layered hexagonal aluminum nitride, (10-10) in-plane biaxial strain of +0.75%
functional: rev-vdW-DF2
theoretical lowest direct band-gap energy E_dir: 3.517 eV
expt.: AlN (F-43m): smallest direct gap = 5.93 eV (film, spectroscopic ellipsometry)